Calculated properties

DFT-PBEsol run on AlHf3C2 MAX phase finished: volume = 15 Å³/atom
DFT-PBE run on Al2GaN3 [#6], +1% uniaxial strain along [010] finished: volume = 11 Å³/atom
PET-OMat-S (machine-learned potential) run on β-silicon nitride, started as P63/m finished: volume = 11 Å³/atom [experiment: volume = 10.39 Å³/atom (200 K, diffraction)]
PBE+rVV10L run on Bi5Sb3 [#160], at 3 GPa finished: volume = 32 Å³/atom
DFT-PBE run on Ta3HfC2N2 [#156], -1.6% uniaxial strain along [0001] finished: volume = 12 Å³/atom
DFT (LDA) run on CsPbFBr2 [P4/mmm] finished: volume = 32 Å³/atom
r2SCAN+rVV10 run on ordered AlAs0.5Sb0.5 [#160], +2% biaxial strain in the (11-20) plane finished: volume = 27 Å³/atom
DFT-r2SCAN run on NbN [Fm-3m] finished: volume = 11 Å³/atom [experiment: volume = 10.57 Å³/atom (diffraction)]
PET-OMat-S (machine-learned potential) run on WCoSi [Pnma] finished: volume = 13 Å³/atom
DFT (LDA) run on ordered ZnS0.25Se0.75 [#123] finished: volume = 17 Å³/atom
PET-MAD-S 1.6 (machine-learned potential) run on alpha-tin, +3% uniaxial strain along [111] finished: volume = 36 Å³/atom [experiment: unstrained Sn (Fd-3m): volume = 34.19 Å³/atom (diffraction)]
DFT-PBE run on HfTiO4 [C2/m] finished: volume = 13 Å³/atom